Q: What does DFT-HSE06 give for orthorhombic Sn₂Si₂CGe₃ in Amm2 (uniaxially strained by -4.5% along [001])?
A: The lowest q = 0 optical phonon frequency ν_opt (minus sign if imaginary) is 50.30 cm-1.

Q: What does HSE06+D3(BJ) give for rhombohedral InHBrI in R3m (remark: doubtful: it relaxed to a cell whose proportions differ from the given one's by over 8%)?
A: The formation energy is -0.30 eV/atom.

Task: estimate the PET-MAD-S 1.6 (machine-learned potential) result for rhombohedral CdSe in R3m.
Answer: mean phonon thermal conductivity κph at a temperature of 300 K 6.518 W m⁻¹ K⁻¹, κL perpendicular to c at 300 K 6.689 W m⁻¹ K⁻¹, lattice contribution to the c-axis thermal conductivity at 300 K 6.178 W m⁻¹ K⁻¹ and average lattice thermal conductivity of the isotopically pure crystal at 300 K 6.655 W m⁻¹ K⁻¹
As measured, CdSe (P63mc) has a thermal conductivity of 7.498 W/(m K) (295 K, photopyroelectric diffusivity and effusivity). As measured, CdSe (hexagonal, P63mc) has a thermal conductivity of 6.9 W/(m K) (single crystal, along c, undoped). As measured, CdSe (hexagonal, point group 6mm, P63mc) has a thermal conductivity of 6.2 W/(m K) (single crystal, in the basal plane, 293 K).

Task: estimate the PET-OMAD-S (machine-learned potential) result for orthorhombic ordered Cd₀.₂Hg₀.₂Zn₀.₆Te in Imm2.
Answer: volume per atom 30.5 Å^3/atom

Q: What does DFT-PBEsol give for cubic TiTaMoIr in F-43m?
A: The density of states N(E) averaged over approximately EF ± 0.2 eV is 0.302 states/eV per atom, the average Fermi velocity is 4.825 10⁵ m/s, the Voigt–Reuss–Hill shear modulus is 122.7 GPa, the VRH Young's modulus is 317.0 GPa, the stiffness matrix element C11 is 467.8 GPa and the stiffness matrix element C12 is 146.5 GPa.

Q: What does PET-OMat-S (machine-learned potential) give for cubic ScNi₄Ag in F-43m (lattice parameters set to NdNi₄Ag values) (remark: without LO-TO splitting)?
A: The highest phonon wavenumber at q = 0 (without LO–TO splitting) is 271 cm-1.

Task: estimate the DFT-PBEsol result for trigonal MgCd₂Zn₃S₆ in P3m1.
Answer: mh* (harmonic average over directions) 0.524 m_e, Voigt–Reuss–Hill shear modulus 23.38 GPa, VRH Young's modulus 62.85 GPa, stiffness matrix element C11 103.3 GPa and stiffness matrix element C12 49.01 GPa

Task: estimate the AM05 result for trigonal NbTa₃CN₃ in P3m1.
Answer: volume per atom 10.8 Å^3/atom

Q: What does DFT-PBEsol give for rhombohedral BiOF in R-3m?
A: The calculated Eg^dir is 3.095 eV.
Experiment gives BiOF (matlockite (PbFCl) type, P4/nmm) a band gap of 3.6 eV.

Q: What does PBEsol+D3(BJ) give for cubic CsInBr₃ in Fm-3m (remark: doubtful: it includes the strain energy of another functional's geometry)?
A: The formation energy is -1.47 eV/atom.

Q: What does HSE06+D3 give for monoclinic ZrSSe in P2₁/m (+1.5% biaxial strain parallel to (100))?
A: The lowest q = 0 optical phonon frequency ν_opt (minus sign if imaginary) is 64.13 cm-1.

Q: What does MS-PBEl give for rhombohedral Mg₂Cu₃As in R-3m?
A: The volume per atom is 14.9 Å^3/atom.